DFT results

Cs3Ga13As10 (No. 148) by DFT (r2SCAN) -> bulk modulus B 52 GPa
PbCu6MnW8O32 (C2) by r²SCAN+U -> formation enthalpy -1.81 eV/atom
Li3NbS4 (No. 121) by hybrid DFT (HSE06) -> theoretical smallest direct gap 3.58 eV, bandgap calculated with spin–orbit coupling (SOC) 3.37 eV
LiZr6BCl12 (No. 148) by r²SCAN+rVV10 -> V/N 22.0 A^3/atom
Be2Sn3Se3S3Cl4 (No. 10) by DFT (r2SCAN) -> r2SCAN high-frequency relative permittivity 4.25
Si(CN2)2 (No. 118) by DFT (r2SCAN) -> magnetic moment 0.00 μ_B/atom
BaIrGa4 (No. 51) by DFT (r2SCAN) -> V/N 21.2 A^3/atom
Ag5Hf2F13 (No. 12) by r²SCAN+rVV10 -> V/N 14.2 A^3/atom
Ca3WO6 (No. 146) by hybrid DFT (HSE06) -> V/N 13.3 A^3/atom; vs observed: Ca3WO6 (P21/c): volume = 12.91 Å³/atom (diffraction)
BaCdSiSe4(010) surface (No. 23) by r²SCAN+rVV10 -> EA (semi-local DFT) 3.57 eV, semilocal IP 5.88 eV
Tl2Sr(SeO4)2 (No. 166) by r²SCAN+rVV10 -> theoretical smallest direct gap 4.38 eV
Hf8C2O(100) surface (No. 12) by DFT (r2SCAN) -> surface energy per unit area 2.13 J/m2
Co2V2O7 (P21/c) by hybrid DFT (HSE06) -> theoretical electronic band gap 3.26 eV
NaMoSeS(01-1) surface (No. 2) by DFT (r2SCAN) (remark: may be polar) -> surface energy per unit area 0.59 J/m2
SrCa2O3 (No. 70) by hybrid DFT (HSE06) -> theoretical smallest direct gap 5.08 eV, bandgap calculated with spin–orbit coupling (SOC) 5.06 eV
CuHf2N3 (R-3m) by hybrid DFT (HSE06) -> V/N 12.9 A^3/atom
Sn7OsSi16O48 (No. 3) by hybrid DFT (HSE06) -> theoretical electronic band gap 2.20 eV
AcBiO2Te (No. 107) by r²SCAN+rVV10 -> E_b (hydrogenic donor) 0.3 meV, effective Bohr radius of a hydrogenic donor 217.9 Å, static relative permittivity ε_r screening a point charge 141.1
TmNbO4 (C2/c) by DFT (r2SCAN) (remark: 4f moments left out) -> magnetic moment 0.00 μ_B/atom
K2CoO3 (No. 63) by DFT (r2SCAN) -> magnetic moment 0.00 μ_B/atom
Ti3Mo2Si3C (P63/mcm) by DFT (r2SCAN) -> formation enthalpy -0.76 eV/atom
MoGaAl (No. 63) by r²SCAN+rVV10 -> magnetic moment 0.00 μ_B/atom
CaGeO3 (R-3), interstitial Cl by the study of a defect (r²SCAN, against HSE06's band edges) -> defect formation energy at mid-gap under the most favorable growth conditions 4.96 eV, chlorine interstitial defect formation energy relative to the pure element, with the Fermi level at midgap 3.76 eV
Ba31CaTi7SiN32 (P1), (101) surface by DFT (r2SCAN) (remark: may be polar) -> surface energy per unit area 0.65 J/m2